DFT results

crystal & space group & case & theory & remark & result & experiment \\
\hline
AuPt2 & Fd-3m, #227 & - & PBEsol+SOC & doubtful & mean density of states in a window of roughly ±0.2 eV centred on E_F 0.566 states/eV per atom & - \\
TaSb4 & C2/c, #15 & - & rMS-RPBEl & - & mean density of states in a window of roughly ±0.2 eV centred on E_F 0.456 states/eV per atom & - \\
TlNb2 & I4/mmm, #139 & - & LDA & - & mean density of states in a window of roughly ±0.2 eV centred on E_F 0.843 states/eV per atom; avg. Fermi velocity v_F 3.380 10⁵ m/s & - \\
MoSbBi & I4/mmm, #139 & (001) in-plane biaxial strain of +0.5% & HSE06+D3(BJ) & - & mean density of states in a window of roughly ±0.2 eV centred on E_F 0.429 states/eV per atom & - \\
PtRh5 & P4/mmm, #123 & - & LDA & - & mean density of states in a window of roughly ±0.2 eV centred on E_F 1.423 states/eV per atom & - \\
MoTiS3Se & P3m1, #156 & [11-20] axis strained uniaxially by +0.75% & r2SCAN+D3(BJ) & - & mean density of states in a window of roughly ±0.2 eV centred on E_F 0.357 states/eV per atom; elastic strain energy 0.553 meV/atom; σ_uniaxial (tensile > 0) 1.201 GPa & - \\
CuAg2Mo2 & I4mm, #107 & [001] axis strained uniaxially by +2.4% & LDA & - & mean density of states in a window of roughly ±0.2 eV centred on E_F 0.712 states/eV per atom & - \\
alpha-Sr2VO4 & I4/mmm & +1.6% biaxial strain in the (100) plane & AM05 & - & mean density of states in a window of roughly ±0.2 eV centred on E_F 0.322 states/eV per atom; spin polarisation in the vicinity of the Fermi level 82.53 %; largest local magnetic moment (spin contribution) 0.756 μ_B & - \\
ordered Hf0.5Ti0.5Li & P4mm, #99 & lattice fixed to that of HfTiAg2 & WC & - & mean density of states in a window of roughly ±0.2 eV centred on E_F 0.857 states/eV per atom; avg. Fermi velocity v_F 3.052 10⁵ m/s & - \\
VCo3Al2 & P4/mmm & +1.2% uniaxial strain along [001] & LDA (VWN) & - & mean density of states in a window of roughly ±0.2 eV centred on E_F 1.083 states/eV per atom; spin polarisation in the vicinity of the Fermi level 11.86 %; largest local magnetic moment (spin contribution) 0.428 μ_B & - \\
Ga2Cu2YMg & P-3m1, #164 & - & PBEsol & - & mean density of states in a window of roughly ±0.2 eV centred on E_F 0.497 states/eV per atom; Voigt–Reuss–Hill shear modulus 50.65 GPa; E_VRH 127.8 GPa; elastic stiffness c11 180.8 GPa; elastic stiffness c12 69.05 GPa; elastic stiffness c13 51.70 GPa & - \\
Ga4LaSr & I-4m2, #119 & - & r2SCAN+D3(BJ) & - & mean density of states in a window of roughly ±0.2 eV centred on E_F 0.672 states/eV per atom & - \\
Cu3Mo & Pmmn, #59 & lattice fixed to that of MoNi3 & HSE06 & - & mean density of states in a window of roughly ±0.2 eV centred on E_F 0.454 states/eV per atom & - \\
PbPtMg2Sr & I4mm, #107 & - & r2SCAN & - & mean density of states in a window of roughly ±0.2 eV centred on E_F 0.569 states/eV per atom & - \\
RuTi2Hf2 & R-3m, #166 & - & SCAN+rVV10 & - & mean density of states in a window of roughly ±0.2 eV centred on E_F 0.653 states/eV per atom & - \\
Al3AgSc3Ge2 & P-62m, #189 & - & HSE06 & - & mean density of states in a window of roughly ±0.2 eV centred on E_F 0.429 states/eV per atom & - \\
GaCuNb4 & I422, #97 & - & WC & - & mean density of states in a window of roughly ±0.2 eV centred on E_F 0.819 states/eV per atom & - \\
LaCuAuGe2 & I-4m2 & - & optB88-vdW & - & mean density of states in a window of roughly ±0.2 eV centred on E_F 0.276 states/eV per atom & - \\
orthorhombic Ni3Ta & - & - & PBEsol & - & mean density of states in a window of roughly ±0.2 eV centred on E_F 0.617 states/eV per atom & - \\
SrTi2N3 & Immm & - & r2SCAN+SOC & - & mean density of states in a window of roughly ±0.2 eV centred on E_F 0.351 states/eV per atom & - \\
Al & Fm-3m, #225 & - & LAK & - & mean density of states in a window of roughly ±0.2 eV centred on E_F 0.338 states/eV per atom; avg. Fermi velocity v_F 15.59 10⁵ m/s; orientationally averaged unscreened plasma frequency 12.35 eV; directionally averaged resistivity–mean free path product 5.460 10⁻¹⁶ Ω m² & plasma energy 14.76 eV (Drude fit to measurements, epsilon infinity taken as 1), product of resistivity and mean free path 7.6 10⁻¹⁶ Ω m² (single crystal, by Fuchs' model, residual resistivity against thickness) \\
TiAg2In4 & P4/mmm & - & WC & - & mean density of states in a window of roughly ±0.2 eV centred on E_F 0.440 states/eV per atom & - \\
LaPd2Al3 & P6/mmm & - & vdW-DF-C09 & - & mean density of states in a window of roughly ±0.2 eV centred on E_F 0.466 states/eV per atom & - \\
YTiCu2 & P4/mmm & - & vdW-DF-cx & - & mean density of states in a window of roughly ±0.2 eV centred on E_F 1.110 states/eV per atom; avg. Fermi velocity v_F 2.488 10⁵ m/s; spin polarisation in the vicinity of the Fermi level 29.81 %; largest local magnetic moment (spin contribution) 0.371 μ_B & - \\
Sn2Pb2MgSe5 & R3m, #160 & - & optB86b-vdW & - & mean density of states in a window of roughly ±0.2 eV centred on E_F 0.017 states/eV per atom & - \\
Ti2TaScP2 & I4mm, #107 & - & optB88-vdW & - & mean density of states in a window of roughly ±0.2 eV centred on E_F 0.515 states/eV per atom & - \\
GeTa3C3Sn & Amm2, #38 & - & SCAN & - & mean density of states in a window of roughly ±0.2 eV centred on E_F 0.365 states/eV per atom & - \\
ZrMo2C & Cmmm & - & r2SCAN+SOC & - & mean density of states in a window of roughly ±0.2 eV centred on E_F 0.741 states/eV per atom; avg. Fermi velocity v_F 3.337 10⁵ m/s & - \\
Cu2Hf & I4/mmm, #139 & - & r2SCAN & - & mean density of states in a window of roughly ±0.2 eV centred on E_F 0.467 states/eV per atom; avg. Fermi velocity v_F 2.782 10⁵ m/s; orientationally averaged unscreened plasma frequency 3.043 eV; bare in-plane plasma frequency ω_p,ab 3.297 eV; bare c-axis plasma frequency ω_p,c 2.459 eV; directionally averaged resistivity–mean free path product 21.07 10⁻¹⁶ Ω m² & - \\
GaCu6Hf & P4/mmm, #123 & lattice fixed to that of HfRh6Ga & LAK & - & mean density of states in a window of roughly ±0.2 eV centred on E_F 0.553 states/eV per atom & - \\
AlCuSc2 & P4/mmm, #123 & - & HSE06 & - & mean density of states in a window of roughly ±0.2 eV centred on E_F 0.417 states/eV per atom; avg. Fermi velocity v_F 5.462 10⁵ m/s; Voigt–Reuss–Hill shear modulus 54.28 GPa; E_VRH 134.1 GPa; elastic stiffness c11 135.5 GPa; elastic stiffness c12 50.86 GPa & - \\
AlCuNi & Cmcm, #63 & (010) in-plane biaxial strain of -2.4% & vdW-DF3-opt1 & - & mean density of states in a window of roughly ±0.2 eV centred on E_F 0.277 states/eV per atom; elastic strain energy 14.16 meV/atom; average in-plane stress (tensile positive) -8.067 GPa & - \\